At the DFT-PBEsol level, orthorhombic TiHfN2 in Pmmn (biaxial ε_∥ = -0.75%, (001) plane) shows a density of states within about 0.2 eV of the Fermi level of 0.360 states/eV per atom.
According to RPBE, hexagonal HfN in P6_3/mmc has a density of states within about 0.2 eV of the Fermi level of 0.255 states/eV per atom.
According to DFT-PBEsol, HfZrTi2NbN5 in Imm2 (+2% uniaxial strain along [010], other dimensions held) has a density of states within about 0.2 eV of the Fermi level of 0.406 states/eV per atom, an energy relative to the unstrained cell of 7.562 meV/atom and a uniaxial stress, positive in tension of 11.52 GPa.
According to DFT-PBEsol, ThPtPb in P-62m (on the lattice of ThCoPb) has a density of states within about 0.2 eV of the Fermi level of 0.902 states/eV per atom.
According to PBE+D3, tetragonal Cd2SSe in P4/mmm (at 8 GPa) has a density of states within about 0.2 eV of the Fermi level of 0.096 states/eV per atom.
According to DFT-r2SCAN, delta-NbN (at 10 GPa) has a density of states within about 0.2 eV of the Fermi level of 0.438 states/eV per atom and a mean Fermi velocity of 8.874 10⁵ m/s.
According to DFT-r2SCAN, hexagonal SiGe in P6_3/mmc has a density of states within about 0.2 eV of the Fermi level of 0.347 states/eV per atom.
According to DFT-PBE, monoclinic PtCo2Fe3 in P2/m (biaxial ε_∥ = +0.75%, (001) plane) has a density of states within about 0.2 eV of the Fermi level of 0.744 states/eV per atom, a spin polarisation near the Fermi level of -54.59 %, a largest spin moment on one atom of 2.761 μB, an energy relative to the unstrained cell of 1.325 meV/atom and a mean in-plane stress, positive in tension of 2.442 GPa.
At the SCAN level, MoTi2N3 in P-3m1 shows a density of states within about 0.2 eV of the Fermi level of 0.485 states/eV per atom.
At the DFT-PBEsol level, monoclinic MoNbTiSi6 in P2 shows a density of states within about 0.2 eV of the Fermi level of 0.335 states/eV per atom.
According to DFT-PBE, tetragonal LiInSe in P4/mmm has a density of states within about 0.2 eV of the Fermi level of 0.337 states/eV per atom and a mean Fermi velocity of 7.167 10⁵ m/s.
At the DFT-PBEsol level, tetragonal WVO5 in I4mm (at 6 GPa) shows a density of states within about 0.2 eV of the Fermi level of 0.303 states/eV per atom.
At the DFT-PBE level, half-Heusler BiCuMg shows a density of states within about 0.2 eV of the Fermi level of 0.188 states/eV per atom and a mean Fermi velocity of 8.093 10⁵ m/s.
According to DFT (LDA), tetragonal NbZrPb2O6 in P4/mmm has a density of states within about 0.2 eV of the Fermi level of 0.348 states/eV per atom.
At the DFT-PBEsol level, tetragonal Co2ScKO6 in P4/mmm shows a density of states within about 0.2 eV of the Fermi level of 0.471 states/eV per atom, a spin polarisation near the Fermi level of -24.16 % and a largest spin moment on one atom of 1.004 μB.
At the DFT (LDA) level, NbMo3 in Cmmm shows a density of states within about 0.2 eV of the Fermi level of 0.517 states/eV per atom and a mean Fermi velocity of 7.085 10⁵ m/s.
According to DFT-PBE, VNbO4 in Imm2 (remark: doubtful) has a density of states within about 0.2 eV of the Fermi level of 0.174 states/eV per atom and a spin polarisation near the Fermi level of 85.48 %.
At the DFT-PBEsol level, CdAgCu in Imma (+2% biaxial strain in the (010) plane) shows a density of states within about 0.2 eV of the Fermi level of 0.354 states/eV per atom, an energy relative to the unstrained cell of 4.088 meV/atom and a mean in-plane stress, positive in tension of 2.024 GPa.
At the DFT-r2SCAN level, C15 Ir2Y in Fd-3m (biaxial ε_∥ = -1.5%, (001) plane) shows a density of states within about 0.2 eV of the Fermi level of 0.560 states/eV per atom, an energy relative to the unstrained cell of 7.983 meV/atom and a mean in-plane stress, positive in tension of -4.780 GPa.
According to r2SCAN+rVV10, monoclinic NiPtGe2 in P2_1/m has a density of states within about 0.2 eV of the Fermi level of 0.345 states/eV per atom.
According to DFT-PBE, SnPbGe2 in Pmm2 has a density of states within about 0.2 eV of the Fermi level of 0.203 states/eV per atom.
At the DFT-PBE level, LaIr3Ge2 in P6/mmm shows a density of states within about 0.2 eV of the Fermi level of 0.340 states/eV per atom.
At the DFT-PBE level, tetragonal Au2NaCs in P4/mmm shows a density of states within about 0.2 eV of the Fermi level of 0.078 states/eV per atom, a shear modulus (Hill average) of 9.35 GPa, a Young's modulus (Hill average) of 23.70 GPa, an elastic constant C11 of 25.50 GPa, an elastic constant C12 of 11.59 GPa and an elastic constant C13 of 9.00 GPa.
Measurements on Co (Im-3m) find an ordered moment of 1.7 μB (film, for Co). At the DFT-PBEsol level, cubic Co in Im-3m shows a density of states within about 0.2 eV of the Fermi level of 1.481 states/eV per atom, a mean Fermi velocity of 3.213 10⁵ m/s, a spin polarisation near the Fermi level of -79.74 % and a largest spin moment on one atom of 1.750 μB.
According to MS2, Mn3Ni3AsP2 in P-6 has a density of states within about 0.2 eV of the Fermi level of 0.559 states/eV per atom, a spin polarisation near the Fermi level of -25.35 % and a largest spin moment on one atom of 2.599 μB.
According to DFT-PBEsol, orthorhombic ZrHfCo4Si4 in Cmmm has a density of states within about 0.2 eV of the Fermi level of 0.523 states/eV per atom.
According to vdW-DF-cx, trigonal MoHf5C4 in P-3m1 (at 6 GPa) has a density of states within about 0.2 eV of the Fermi level of 0.367 states/eV per atom.
According to DFT-r2SCAN, IrCu2Al in R3m (at 2.5 GPa) has a density of states within about 0.2 eV of the Fermi level of 0.423 states/eV per atom.
According to DFT-PBE, TiNbN2 in P-6m2 has a density of states within about 0.2 eV of the Fermi level of 0.609 states/eV per atom and a mean Fermi velocity of 2.430 10⁵ m/s.
At the DFT (LDA) level, hexagonal SnGe in P-6m2 (biaxial ε_∥ = +3%, (11-20) plane) shows a density of states within about 0.2 eV of the Fermi level of 0.090 states/eV per atom.
At the DFT-r2SCAN level, rock-salt ZrN in Fm-3m (+1.5% strain applied along the [001] axis) shows a density of states within about 0.2 eV of the Fermi level of 0.329 states/eV per atom, a mean Fermi velocity of 10.26 10⁵ m/s, an energy relative to the unstrained cell of 3.909 meV/atom and a uniaxial stress, positive in tension of 7.104 GPa.
At the DFT-r2SCAN level, orthorhombic CoPtFe2 in Pmmm shows a density of states within about 0.2 eV of the Fermi level of 0.835 states/eV per atom, a mean Fermi velocity of 3.535 10⁵ m/s, a spin polarisation near the Fermi level of -67.52 % and a largest spin moment on one atom of 3.003 μB.